Computed values

Q: What does HSE06 give for ordered Sr2Mg0.5Zn0.5SbAs [Cm]?
A: The volume is 30.6 Å³ per atom.

Q: What does HSE06 give for Cs2 F6 Ga1 Rb1 [Fm-3m]?
A: The volume is 19.7 Å³ per atom.

Q: What does HSE06 give for ordered Ag4Al1.5Ga1.5 [Pm]?
A: The volume is 17.2 Å³ per atom.

Q: What does r2SCAN give for ordered Rb0.25K0.75InSbH [R3m]?
A: The volume is 29.7 Å³ per atom.

Task: estimate the PBEsol result for Ag6 Ir2 Ru1 [Immm].
Answer: volume 15.7 Å³ per atom

Q: What does vdW-DF-C09 give for CrSb3S8 [R-3m]?
A: The volume is 22.0 Å³ per atom.

Task: estimate the PBEsol result for ordered Zr3Mo0.5W1.5 [Amm2] (remark: doubtful: it relaxed to a cell whose proportions differ from the given one's by over 8%).
Answer: volume 19.0 Å³ per atom

Q: What does PBEsol give for Sc3C [R-3m]?
A: The volume is 19.1 Å³ per atom.

Task: estimate the MACE-MPA-0 (machine-learned potential) result for C8 Hf5 Ta1 W2 [P2/m].
Answer: volume 11.7 Å³ per atom

Q: What does PBEsol give for Mg1 Rh5 Ti4 [P4/mmm]?
A: The volume is 14.5 Å³ per atom.

Q: What does r2SCAN give for Ag1 Au1 Ni7 Pd1 Sr2 [P-6m2]?
A: The volume is 16.1 Å³ per atom.

In experiments on LiNbO3 (R3c), the volume is 10.62 Å³/atom (300 K, diffraction).
Task: estimate the SevenNet-0+D3(BJ) (machine-learned potential) result for trigonal LN.
Answer: volume 10.8 Å³ per atom

Q: What does PET-MAD-S 1.6 (machine-learned potential) give for ordered Mg0.5Zn0.5La [Fm-3m]?
A: The volume is 28.8 Å³ per atom.

Task: estimate the PBEsol result for Ba4 Ca3 Ge4 Mg1 [Pm].
Answer: volume 30.9 Å³ per atom

Q: What does HSE06 give for Ir1 Rh5 Sn8 [P-1]?
A: The volume is 19.8 Å³ per atom.

Task: estimate the WC result for wurtzite-derived Zn2PN3.
Answer: volume 10.5 Å³ per atom

Q: What does PBEsol give for ordered Hf0.5Zr0.5TaW2C4 [P-1]?
A: The volume is 10.9 Å³ per atom.

Task: estimate the PET-OMat-S (machine-learned potential) result for C1 Hf2 Ru6 [Fm-3m].
Answer: volume 14.2 Å³ per atom

Q: What does LDA give for Sc2 Se2 Te1 [Immm]?
A: The volume is 25.1 Å³ per atom.

Task: estimate the HSE06 result for Al3 Mo1 Sc2 Ti2 [F222].
Answer: volume 17.3 Å³ per atom

Task: estimate the r2SCAN result for Ni1 Sr2 [P-1].
Answer: volume 37.6 Å³ per atom

Q: What does r2SCAN give for Ni1 Pd3 Pt1 Zr1 [R3m]?
A: The volume is 15.3 Å³ per atom.

Measurements on BaAl2O4 (P6322) find a volume of 14.88 Å³/atom (diffraction).
Q: What does HSE06 give for BaAl2O4 [P21/m]?
A: The volume is 11.9 Å³ per atom.

Q: What does PET-OMAD-S+D3(BJ) (machine-learned potential) give for ordered Hf0.5Zr0.5SSe [C2/m]?
A: The volume is 21.6 Å³ per atom.

Task: estimate the N12-SX result for Cl6 In1 K4 Tl1 [C2/m].
Answer: volume 32.3 Å³ per atom

Q: What does r2SCAN give for padmaite (PdBiSe)?
A: The volume is 22.9 Å³ per atom.

Q: What does HISS give for Cu1 In2 Mn1 [P4/mmm] (remark: doubtful: it relaxed to a cell whose proportions differ from the given one's by over 8%)?
A: The volume is 18.9 Å³ per atom.

Task: estimate the PET-OMAD-S (machine-learned potential) result for C1 N4 Sc5 [I4/m].
Answer: volume 11.4 Å³ per atom

Q: What does r2SCAN give for Au3Mg4 [Fmmm]?
A: The volume is 18.5 Å³ per atom.

Task: estimate the r²SCAN+D3(BJ) result for As1 B1 Nb2 [P6_3/mmc].
Answer: volume 14.7 Å³ per atom

Q: What does SCAN give for Ba1 Ni1 O6 Sb1 Sr1 [F-43m]?
A: The volume is 12.4 Å³ per atom.

Experimentally, Al4 Eu1 Rh1 Si2 (P4/mmm) has a volume of 18.07 Å³/atom (295 K, diffraction).
Task: estimate the PBEsol result for Al4 Eu1 Rh1 Si2 [P4/mmm].
Answer: volume 17.6 Å³ per atom